Computed values

[r2SCAN+rVV10] Mg2AuN in R3m: theoretical band gap = 0.00 eV
[DFT-LDA] Ta2O5 in Cmmm, at 6 GPa: theoretical band gap = 2.16 eV [measured: Ta2O5 (Amm2) at ambient pressure: band gap = 4.0 eV (powder, diffuse reflectance)]